Calculated properties

TiN (P6_3/mmc, hexagonal), spin-paired calculation by DFT (r2SCAN) => V/N 9.6 Å3/atom [measured: TiN (Fm-3m): volume = 9.51 Å³/atom (diffraction)]
InSn3As (Pmn2_1, orthorhombic) by r2SCAN+rVV10 => V/N 32.2 Å3/atom
YAgGe2Te4 (R3m, rhombohedral) by DFT (r2SCAN) => V/N 30.1 Å3/atom
baddeleyite TiO2 by DFT (r2SCAN) => V/N 9.6 Å3/atom [measured: volume = 8.68 Å³/atom (diffraction)]
RbAlSn2Ge3 (P42/mmc) by DFT (r2SCAN) => V/N 29.5 Å3/atom
HfTiO4 (Pca2_1, orthorhombic) by DFT (r2SCAN) => V/N 11.2 Å3/atom
YAlF6 (Fm-3m, cubic) by DFT (r2SCAN) => V/N 15.7 Å3/atom
PdCuBe4 (F-43m, cubic) by DFT (r2SCAN) => V/N 9.4 Å3/atom
DyMg2Rh3 (I4/mmm) by DFT (r2SCAN) => V/N 16.4 Å3/atom
RhSn3 (Cmce, orthorhombic) by DFT (r2SCAN) => V/N 21.9 Å3/atom
Hf2TlC (R-3m, rhombohedral) by DFT (r2SCAN) => V/N 17.7 Å3/atom
SrHfAs2 (R-3m, rhombohedral) by r2SCAN+rVV10 => V/N 24.3 Å3/atom
TiNbBi2 (P4mm, tetragonal) by r2SCAN+D4 => V/N 24.8 Å3/atom
SiBO3 (R3, rhombohedral) by DFT (r2SCAN) => V/N 13.2 Å3/atom
Mg3P8 (C2) by DFT (r2SCAN) => V/N 21.5 Å3/atom
MgMnPd (P4/nmm, tetragonal) by DFT (r2SCAN) => V/N 16.3 Å3/atom
luzonite-type InGa3As4 by DFT (r2SCAN) => V/N 24.1 Å3/atom
NaLiAu4 (F-43m, cubic) by DFT (r2SCAN) => V/N 19.6 Å3/atom
Ba4GaSb3O12 (I4_1/amd, tetragonal) by r2SCAN+rVV10 => V/N 14.1 Å3/atom
La2Ti3O9 (P2_1/m, monoclinic) by r2SCANh => V/N 12.3 Å3/atom
CsSr2As (R-3m, rhombohedral) by optB86b-vdW => V/N 54.3 Å3/atom
Pt5SiSb (P4/mmm, tetragonal) by DFT (r2SCAN) => V/N 16.1 Å3/atom
SrCa4Se3 (I4mm, tetragonal) by DFT-PBEsol => V/N 31.1 Å3/atom
BiB3O6 (P2_1, monoclinic) by DFT (r2SCAN) => V/N 8.9 Å3/atom [measured: BiB3O6 (C2): volume = 11.13 Å³/atom (diffraction)]